{"compound": "ZrCoGa2", "space_group": "Cmcm", "method": "DFT-PBEsol", "calculated energy gap [eV]": 0.0}
{"compound": "LuScO3", "space_group": "P63/mmc", "method": "TM", "calculated direct band gap [eV]": 3.099}
{"compound": "Fe8Co6MnNi", "space_group": "Fmmm", "method": "SCAN+rVV10", "DOS near E_F (about ±0.4 eV) [states/eV per atom]": 0.534, "spin polarization around the Fermi energy [%]": -42.82, "maximum local spin moment [μB]": 2.995}
{"compound": "W2MoVS8", "space_group": "Imm2", "system": "neutral sulfur monovacancy (site 4 of 4), 24-site supercell", "method": "r2SCAN+D3(BJ)", "mean outward displacement of first-shell atoms from the defect site [angstrom]": 0.035, "maximum host-atom displacement [angstrom]": 0.133}
{"compound": "In4Se3S", "space_group": "Pm", "method": "rVV10", "minimum optical phonon frequency ω_min at the Γ point (imaginary modes negative) [cm⁻¹]": 35.25}
{"compound": "Co7NiB8", "space_group": "Pm", "method": "HSEsol", "DOS near E_F (about ±0.4 eV) [states/eV per atom]": 0.169}
{"compound": "CrB-type SrGe", "space_group": "Cmcm", "method": "DFT (LDA)", "DOS near E_F (about ±0.4 eV) [states/eV per atom]": 0.390}
{"compound": "AgCu2SnSe4", "space_group": "I-42m", "system": "neutral tin-on-selenium antisite defect, 32-site supercell", "method": "DFT-r2SCAN", "mean outward displacement of first-shell atoms from the defect site [angstrom]": 0.224, "maximum host-atom displacement [angstrom]": 0.406}
{"compound": "Y10Ga3As3", "space_group": "P-62m", "method": "DFT-HSE06", "DOS near E_F (about ±0.4 eV) [states/eV per atom]": 0.458}
{"compound": "CaLa2Cu2O6", "space_group": "I4/mmm", "method": "vdW-DF3-opt1", "DOS near E_F (about ±0.4 eV) [states/eV per atom]": 0.152}
{"compound": "KAgRuF6", "space_group": "P312", "system": "neutral fluorine self-interstitial, 27-site supercell", "method": "DFT-HSE06", "calculated E_LUMO − E_HOMO [eV]": 0.066, "total spin moment m_s of the cell [μB]": 7, "maximum local spin moment [μB]": 1.751}
{"compound": "Zr2Ta4Mo2SiGe3", "space_group": "C2", "method": "DFT-PBEsol", "V/N [Å3/atom]": 17}
{"compound": "SrLaAgSe3", "space_group": "P21/m", "method": "DFT (LDA)", "remark": "doubtful: it includes the strain energy of another functional's geometry", "formation energy per atom [eV atom⁻¹]": -1.5}
{"compound": "(100)-oriented TaRuRhGa surface", "space_group": "I-4m2", "system": "d_slab = 6.2 Å", "method": "HISS", "vacuum work function [eV]": 4.7}
{"compound": "NaHf2N3", "space_group": "P-3m1", "system": "strontium substitutional on sodium, substitution level 1/4", "method": "DFT-r2SCAN", "ΔE_sub [eV]": -0.4}
{"compound": "T2-phase Ta5B2Ge", "method": "DFT-r2SCAN", "unit-cell edge length a [angstrom]": 6.247, "lattice parameter c [angstrom]": 11.61, "expt.": "a = 6.239, c = 11.578 Å"}
{"compound": "(110)-oriented Ti3TaNb surface", "space_group": "C2/m", "system": "d_slab = 12.8 Å", "method": "optB88-vdW", "DOS near E_F (about ±0.2 eV) [states/eV per atom]": 1.573}
{"compound": "(110)-oriented NiAl4 surface", "space_group": "I4/mmm", "system": "d_slab = 5.9 Å", "method": "DFT-r2SCAN", "surface energy σ [J m-2]": 1.4}
{"compound": "AuInTe2", "system": "sheet", "method": "DFT-PBEsol", "electron affinity [eV]": 3.9}
{"compound": "(110)-oriented MgRuRhSi surface", "space_group": "F-43m", "system": "d_slab = 12.6 Å", "method": "DFT-r2SCAN", "mean nearest-neighbor separation [angstrom]": 2.519, "film thickness measured between the outermost atomic centers [angstrom]": 11.33, "closest atom–atom distance [angstrom]": 2.447}
{"compound": "(001)-oriented Hf5Bi4 surface", "space_group": "I4/m", "system": "d_slab = 7.6 Å", "method": "r2SCAN+D3(BJ)", "vacuum work function [eV]": 4.3}
{"compound": "Ba3BiO", "space_group": "R-3m", "system": "antimony substitutional on bismuth, substitution level 1/7", "method": "DFT-PBEsol", "ΔE_sub [eV]": -0.2}
{"compound": "ZrCu2Ga", "space_group": "P63/mmc", "system": "niobium substitutional on zirconium, substitution level 1/8", "method": "r2SCAN+SOC", "DOS near E_F (about ±0.4 eV) [states/eV per atom]": 0.395}
{"compound": "HfPd9Sn2", "space_group": "P4/mmm", "system": "arsenic substitutional on tin, substitution level 1/4", "method": "WC", "DOS near E_F (about ±0.4 eV) [states/eV per atom]": 0.326}
{"compound": "(010)-oriented BaN3Cl surface", "space_group": "P21/m", "system": "d_slab = 6.7 Å", "method": "DFT-HSE06", "ionisation energy [eV]": 6.3}
{"compound": "LaNiRhSn2", "space_group": "P4/nmm", "system": "neutral rhodium monovacancy, vs. pure elements, 30 atoms/cell", "method": "r2SCAN+rVV10", "remark": "doubtful: it includes the strain energy of another functional's geometry", "ΔE_f [eV]": 1.5}
{"compound": "HfMoGe", "space_group": "P31m", "method": "r2SCAN+SOC", "DOS near E_F (about ±0.4 eV) [states/eV per atom]": 0.807}
{"compound": "Co6BSn2", "space_group": "Fm-3m", "method": "MACE-MPA-0 (machine-learned potential)", "V/N [Å3/atom]": 12}
{"compound": "Cs2NaTiF6", "space_group": "Fm-3m", "system": "neutral titanium self-interstitial, vs. pure elements, 30 atoms/cell", "method": "DFT-r2SCAN", "remark": "doubtful: it includes the strain energy of another functional's geometry", "ΔE_f [eV]": 3.9}
{"compound": "Pd2NiSb6", "space_group": "P-31m", "method": "DFT-r2SCAN", "formation energy per atom [eV atom⁻¹]": -0.2}
{"compound": "(100)-oriented CrIr surface", "space_group": "Pmma", "system": "d_slab = 8.3 Å", "method": "DFT-PBEsol", "DOS near E_F (about ±0.2 eV) [states/eV per atom]": 0.978}
{"compound": "TlGe3SbTe5", "space_group": "Cm", "system": "neutral thallium self-interstitial, vs. pure elements, 30 atoms/cell", "method": "DFT-r2SCAN", "ΔE_f [eV]": 1.1}